DFT results

chalcopyrite CdGeAs2 [I-42d], (110) surface, 4.2 Å film / PBEsol+D3(BJ) / conduction band minimum below the vacuum level 4.32 eV
orthorhombic MnFe$_{2}$Co [Imma] / MACE-MPA-0 (machine-learned potential) / B$_{0}$ 162 GPa
orthorhombic CdZn$_{2}$S$_{2}$Se [Imm2] / HSE06@PBE / calculated lowest direct band-gap energy E$_{dir}$ 2.250 eV
TiSb2 [I4/mcm], (101) surface, 11.0 Å film / GGA-PBE / specific surface energy 0.89 J/m2
perovskite YTiO$_{3}$(001) surface [Pnma], 10.4-Å-thick slab / DFT-LDA / avg. NN distance r$_{NN}$ 1.999 Å / slab thickness d between the centres of the outermost atoms 9.348 Å / minimum distance between any two atoms 1.838 Å
tetragonal ordered Mg$_{0.5}$Zn$_{0.5}$GeSb$_{2}$ [I$\bar{4}$], neutral V$_\text{Ge}$ (site 2 of 2), 32 atoms per supercell / HSEsol (remark: doubtful) / M$_{tot}$ per cell 0.000 μB
rhombohedral ordered Si$_{0.5}$Ge$_{0.5}$(11$\bar{2}$0) surface [R$\bar{3}$m], H-capped slab of thickness 9.9 Å / HSE / conduction band minimum below the vacuum level 3.34 eV
L10 NiFe(110) surface [P4/mmm], 8.9-Å-thick slab / GGA-PBE (remark: doubtful: the k-mesh, or the interpolation on it, may be too coarse) / density of states N(E) averaged over approximately E$_{F}$ ± 0.2 eV 0.854 states/eV per atom / spin polarization near the Fermi level -70.40 %
GaTaC2 [R3m], (11-20) surface, 6.9 Å film / PBE0@PBE / calculated band gap 2.04 eV
vacancy-ordered double perovskite Cs$_{2}$SnBr$_{6}$ [Fm$\bar{3}$m] / GGA-PBEsol / volume per atom 35.1 Å^3/atom
GeO2 [P43212] / GGA-PBE / volume per atom 15.7 Å^3/atom [experiment: GeO2 (P42/mnm): volume 9.21 Å³/atom (diffraction)]
monoclinic IrCo$_{2}$(001) surface [C2/c], 8.3-Å-thick slab / GGA-PBE / WF 5.16 eV